At the HSE06 level, the (001) surface of PdSbF6 [Fm-3m] (4.2 Å film) shows a work function Φ of 6.66 eV.
At the HSE06 level, a neutral Pt-on-Si antisite (next to 2 Mo, 4 Pt and 2 Si) in MoPt2Si3 [Pmc21] (24-atom cell) shows an electronic density of states near the Fermi level (within about 0.4 eV) of 0.283 states/eV per atom.
At the HSE06 level, FrLuS2 [R-3m] shows a length of lattice vector a of 4.037 Å, a unit cell dimension c of 24.46 Å, a density ρ of 6.670 g/cm^3, a mean NN distance of 2.932 Å and a shortest interatomic distance d_min of 2.734 Å.
At the HSE06 level, a V_Cu^0 center (next to 4 Ag and 8 Cu) in AgCu6Pt [P4/mmm] (32-atom supercell, referenced to the pure elements) (remark: doubtful: it includes the strain energy of another functional's geometry) shows a defect formation energy of 0.76 eV.
At the HSE06 level, H substituting for O (site 2 of 3) in SrSnO3 [P21/m] (1 in 18) shows a length of lattice vector a of 6.413 Å, a b-axis lattice constant of 3.986 Å, a unit cell dimension c of 6.880 Å and a ΔV/V (per-atom volumes) of -1.171 %.
At the PBEsol level, AlGaO5Si [Cmc2_1] shows a low-frequency dielectric constant of 16.1.
At the PBEsol level, a (0 1 0)-oriented Ru2V3W surface [Cmmm] (12.7-Å-thick slab) shows an electronic density of states near the Fermi level (within about 0.2 eV) of 0.856 states/eV per atom.
At the PET-OMAD-S (machine-learned potential) level, Au2LiSn3Sr3 [R32] shows a highest Gamma-point phonon wavenumber of the calculated cell of 376.0 cm^-1.
Experimentally, undoped ZnGeP2 (chalcopyrite, I-42d) has a band gap of 2.2 eV (298 K). According to r2SCANh, Pb substituting for Ge in chalcopyrite ZnGeP2 [I-42d] (25% Pb) has a theoretical largest E_g near the Fermi energy of 1.476 eV and a theoretical highest occupied to lowest unoccupied eigenvalue gap of 1.476 eV.
At the HSE06+D3(BJ) level, Hf3ZrS8 [Cm] (remark: doubtful: it includes the strain energy of another functional's geometry) shows a formation energy referenced to the P63mc phases of ZrS2 and HfS2 of 0.609 meV per atom.
At the r2SCAN level, a (11-20)-oriented CN3Zr4 surface [P-3m1] (4.8-Å-thick slab) shows an electronic density of states near the Fermi level (within about 0.2 eV) of 0.634 states/eV per atom.
At the r2SCAN+SOC level, a Rh_Ga^0 center (next to 4 Ga, 8 Rh and 2 Sc) in Ga3Rh4Sc [Pmmm] (32-atom supercell, referenced to the pure elements) (remark: doubtful: it includes the strain energy of another functional's geometry) shows a defect formation energy of 1.61 eV.
According to PBEsol, Co3Pd3V4 [Pm] has a density ρ of 9.306 g/cm^3, a mean NN distance of 2.528 Å, an average distance d_avg from Co to the 12 nearest atoms of 2.598 Å and an average distance d_avg from Pd to the 12 nearest atoms of 2.611 Å.
At the r2SCAN level, a V_S^0 center (next to 6 Ti) in C2S2Ti3Zr [P3m1] (32-atom host supercell) shows an electronic density of states near the Fermi level (within about 0.4 eV) of 0.351 states/eV per atom.
According to PBEsol, Mn2CrGeN [I4/mcm] (remark: doubtful) has a lowest zone-centre optic mode frequency (negative when imaginary) of 155.2 cm^-1.
At the PBEsol level, the (110) surface of V3Rh2Pt [P4/mmm] (3.8 Å film) shows an E_surf of 2.83 J/m^2.
According to r2SCAN, a V_Sn^0 center (next to 1 Ag, 2 Au and 3 Ni) in AgAuNi2Sn4 [C2/m] (32-atom host supercell) has a mean outward relaxation of the nearest neighbours around the defect of 0.028 Å and a maximum host-atom displacement of 0.145 Å.
According to r2SCAN, a (11-20)-oriented Ag2GaSc4Zn surface [R-3m] (9.5-Å-thick slab) has an E_surf of 1.32 J/m^2.
According to r2SCAN, a Cu_Co center in CoF3Rb [P4/mmm] (substituted fraction x = 1/6) has an electron spin polarization in an energy window around E_F of 6.46 %, a total magnetic moment per cell of 2.463 Bohr magnetons and a largest local magnetic moment (spin contribution) of 2.825 Bohr magnetons.
At the PBEsol level, Ge3SSn2Te4 [Cm] shows an onset energy of strong light absorption (abs. coeff. 10/μm) of 0.765 eV, a R at 589 nm of 69.14 %, a RI at 589 nm of 3.646, a k (589 nm) of 5.066, a RI at 193 nm of 1.193 and a k (193 nm) of 2.046.
When NTi (Fm-3m) is measured, the shear modulus is 173 GPa (Brillouin scattering), the Young's modulus is 450 GPa (298 K), the C11 is 625 GPa (cubic), the C12 is 165 GPa (cubic), the C44 is 163 GPa (cubic) and the Poisson's ratio is 0.22 (ceramic). According to SevenNet-l3i5 (machine-learned potential), NTi has a Hill shear modulus of 140.2 GPa, a Hill-averaged Young's modulus of 362.3 GPa, an elastic tensor component C11 of 509.6 GPa, an elastic tensor component C12 of 180.6 GPa, an elastic tensor component C44 of 126.0 GPa and a Poisson's ratio (Hill) of 0.292.
At the PBEsol level, GeS4Sc5 [I4/m] shows a theoretical band-gap energy of 0.00 eV.
According to r2SCAN, BaCaSr4 [P4/mmm] has a V/N of 55.1 Å3/atom.
At the LDA level, the (100) surface of TiV5 [Cmmm] (4.3 Å film) shows a work function Φ of 4.52 eV.
According to r2SCAN+D3(BJ)-ATM, a (11-20)-oriented Pd2Se6Te surface [P-31m] (13.4-Å-thick slab) has a VBM depth below vacuum of 5.17 eV.
According to SevenNet-l3i5 (machine-learned potential), a N_O center (5-fold site) in CsIO3 [Pmn2_1] (substituted fraction x = 1/18) has an energy of substitution of 4.55 eV.
According to LDA, P substituting for Se (site 2 of 3) in Zn6S2Se3Te [Cm] (1 in 9) has a theoretical largest E_g near the Fermi energy of 0.951 eV and a theoretical highest occupied to lowest unoccupied eigenvalue gap of 0.000 eV.
Measurements on bulk Sr2SnO4 (Cmce) find an optical gap of 4.6 eV (roughly, at an unstated temperature, by optical absorption). At the HSE06 level, the (110) surface of Sr2SnO4 [Cmce] (10.4 Å film) shows a theoretical lowest direct band-gap energy E_dir of 3.916 eV.
At the HSE06 level, a (0 1 0)-oriented O4SrW surface [P2/c] (5.8-Å-thick slab) shows a CBM depth below vacuum of 1.81 eV.
According to r2SCAN, InLaTe3Zn [Cmcm] has a length of lattice vector a of 4.471 Å, a b-axis lattice constant of 15.21 Å and a unit cell dimension c of 12.12 Å.
According to r2SCAN+D3(BJ)-ATM, a neutral Y-on-Ru antisite in KYRuH6 [F-43m] (72-atom cell, from the pure elements) (remark: doubtful: it includes the strain energy of another functional's geometry) has a defect formation energy of 2.46 eV.
At the mBEEF level, a Sr_Nb center in D022 NbPd3 (substituted fraction x = 1/9) shows an electronic density of states near the Fermi level (within about 0.4 eV) of 0.452 states/eV per atom.